Relaxed structures from a DFT study of ZnO (P63mc) with Lu on 1.39% of the Zn sites (5.9×10²⁰ cm⁻³); periodic array of neutral dopants, at the undoped r2SCAN lattice

They can include metastable forms, forms that only their symmetry keeps from distorting, and reference structures, such as a clean host or a free molecule. Many lattices were held, and may come from another functional.

A doped cell (1 Lu, 72 O and 71 Zn atoms), relaxed in r2SCAN on the undoped crystal's lattice:
144
Lattice="-9.7064 -5.604 0 -9.7064 5.604 0 0 0 -15.6349" pbc="T T T"
Zn -14.56 -0.934 -15.626
Zn -8.089 -0.934 -15.626
O -9.711 -3.74 -13.665
O -6.473 -3.737 -13.661
O -14.56 -0.934 -13.655
O -11.324 -0.931 -13.661
O -8.089 -0.934 -13.655
O -4.847 -0.936 -13.665
O -12.941 1.874 -13.665
O -9.708 1.874 -13.665
O -6.469 1.867 -13.661
O -3.231 1.864 -13.665
O -8.095 4.668 -13.665
O -1.618 -0.934 -13.648
Zn -8.089 -4.67 -13.02
Zn -11.324 -4.638 -12.984
Zn -12.94 -1.865 -13.021
Zn -9.708 -1.865 -13.021
Zn -6.473 -1.871 -13.021
Zn -3.263 -1.884 -12.984
Zn -14.563 0.934 -13.021
Zn -11.324 0.934 -13.02
Zn -8.085 0.934 -13.021
Zn -4.853 0.934 -13.02
Zn -9.679 3.72 -12.984
Zn -6.469 3.733 -13.021
O -12.941 -1.874 -11.051
O -9.707 -1.874 -11.051
O -6.466 -1.866 -11.051
O -14.555 0.937 -11.051
O -8.093 0.937 -11.051
O -6.476 3.738 -11.051
O -8.093 -4.673 -11.049
O -3.232 -1.866 -11.033
O -11.324 0.94 -11.049
O -4.848 0.931 -11.049
O -1.618 0.93 -11.033
O -9.71 3.738 -11.033
Zn -9.705 -3.736 -10.403
Zn -6.472 -3.737 -10.428
Zn -17.794 -0.933 -10.403
Zn -14.56 -0.934 -10.427
Zn -11.324 -0.933 -10.428
Zn -8.089 -0.934 -10.427
Zn -4.854 -0.933 -10.403
Zn -1.618 -0.934 -10.389
Zn -12.941 1.866 -10.403
Zn -9.707 1.866 -10.403
Zn -6.47 1.867 -10.428
Zn -3.237 1.868 -10.403
O -6.474 -3.738 -8.454
O -14.56 -0.934 -8.452
O -11.324 -0.93 -8.454
O -8.089 -0.934 -8.452
O -6.468 1.866 -8.454
O -9.714 -3.739 -8.431
O -4.846 -0.939 -8.431
O -1.618 -0.934 -8.418
O -12.943 1.876 -8.431
O -9.705 1.876 -8.431
O -3.228 1.865 -8.431
O -8.096 4.665 -8.431
Zn -8.088 -4.669 -7.824
Zn -12.94 -1.863 -7.829
Zn -9.708 -1.863 -7.829
Zn -6.475 -1.872 -7.829
Zn -3.231 -1.866 -7.785
Zn -14.565 0.933 -7.829
Zn -11.324 0.933 -7.824
Zn -8.083 0.933 -7.829
Zn -4.854 0.935 -7.824
Zn -1.618 0.929 -7.785
Zn -9.711 3.738 -7.785
Zn -6.467 3.732 -7.829
O -12.94 -1.864 -5.851
O -9.708 -1.864 -5.851
O -6.474 -1.872 -5.851
O -14.564 0.934 -5.851
O -8.084 0.934 -5.851
O -6.468 3.732 -5.851
O -8.085 -4.668 -5.847
O -3.225 -1.862 -5.796
O -11.324 0.93 -5.847
O -4.857 0.936 -5.847
O -1.618 0.922 -5.796
O -9.717 3.742 -5.796
Zn -12.956 -3.726 -5.235
Zn -9.693 -3.726 -5.235
Zn -6.469 -3.735 -5.224
Zn -17.779 -0.927 -5.235
Zn -14.56 -0.934 -5.235
Zn -11.324 -0.936 -5.224
Zn -8.089 -0.934 -5.235
Zn -4.869 -0.927 -5.235
Zn -12.944 1.851 -5.235
Zn -9.704 1.851 -5.235
Zn -6.473 1.869 -5.224
Zn -1.618 -0.934 -5.146
O -14.56 -0.934 -3.257
O -8.089 -0.934 -3.257
O -12.962 -3.719 -3.249
O -9.686 -3.719 -3.249
O -6.472 -3.737 -3.244
O -17.77 -0.925 -3.249
O -11.324 -0.933 -3.244
O -4.878 -0.925 -3.249
O -12.947 1.842 -3.249
O -9.702 1.842 -3.249
O -6.47 1.867 -3.244
O -1.618 -0.934 -3.1
Zn -11.324 -4.593 -2.683
Zn -3.302 -1.906 -2.683
Zn -9.64 3.698 -2.683
Zn -8.084 -4.667 -2.617
Zn -16.159 -1.874 -2.626
Zn -6.489 -1.874 -2.626
Zn -12.946 -1.849 -2.626
Zn -9.703 -1.849 -2.626
Zn -14.574 0.921 -2.626
Zn -11.324 0.928 -2.617
Zn -8.074 0.921 -2.626
Zn -4.858 0.937 -2.617
O -11.324 -4.551 -0.668
O -3.338 -1.927 -0.668
O -9.604 3.677 -0.668
O -8.116 -4.686 -0.632
O -6.504 -1.891 -0.646
O -12.939 -1.828 -0.646
O -9.71 -1.828 -0.646
O -14.596 0.917 -0.646
O -8.052 0.917 -0.646
O -4.826 0.918 -0.632
O -11.324 0.965 -0.632
O -6.438 3.713 -0.646
Lu -1.618 -0.934 -0.096
Zn -12.977 -3.661 0.001
Zn -9.671 -3.661 0.001
Zn -6.492 -3.748 -0.001
Zn -17.712 -0.941 0.001
Zn -11.324 -0.91 -0.001
Zn -4.936 -0.941 0.001
Zn -12.99 1.8 0.001
Zn -9.659 1.8 0.001
Zn -6.45 1.856 -0.001
